First-principles data

compound; symmetry; case; functional; remark; result; lab value
GaFe8N4; I4/m; -; r2SCAN; -; "density of states within about 0.4 eV of the Fermi level 0.700 states/eV per atom; spin polarisation near the Fermi level -37.35 %; largest spin moment on one atom 2.225 μB"; -
BN; Fmm2; shear strain of +4.5% between the [100] and [010] directions; r2SCAN; -; calculated smallest direct gap 5.175 eV; BN (hexagonal (layered), P63/mmc): smallest direct gap 6.42 eV (film, 300 K, photocurrent excitation spectroscopy)
As4SeS2; R-3m; -; r2SCAN+SOC; doubtful: it includes the strain energy of another functional's geometry; energy of formation -0.02 eV per atom; -
Ag2CuLiCl4; Fmm2; -; r2SCAN; -; volume 23.1 Å³ per atom; -
Ag; Fm-3m; -; PBEsol; -; "density 10.78 g/cm³; mean distance to the nearest neighbour 2.865 Å; lattice constant a 4.051 Å; mean distance from the Ag site to its 12 nearest neighbours 2.865 Å"; density 10.49 g/cm³ (cubic), a = 4.086 Å (fcc)
AlW5; C2/m; -; PET-OMat-S (machine-learned potential); -; energy of formation 0.02 eV per atom; -
FePtF6; P-31c; no spin; PBEsol; -; energy relative to the ferromagnetic start 1006 meV per Fe atom; -
YAlPAs; Cm; -; MS2; doubtful: it includes the strain energy of another functional's geometry; energy of formation -0.90 eV per atom; -
C4H10NO5Re; Pca2_1; under 2 GPa; HSEsol+SOC; doubtful; hole mass (harmonic mean over directions) 5.252 m_e; -
Mo10B4AsP; I422; under uniaxial strain of +2% in the [100] direction, other dimensions fixed; r2SCAN; -; "density of states within about 0.4 eV of the Fermi level 0.657 states/eV per atom; energy relative to the unstrained cell 7.173 meV/atom; uniaxial stress, positive in tension 8.689 GPa"; -
GaO; Imm2; -; r2SCAN; -; "transverse speed of sound in a polycrystal 3.084 km/s; elastic Debye temperature 409.7 K"; -
Hf2BaSrO6; P4/mmm; -; LAK; -; calculated smallest direct gap 4.781 eV; -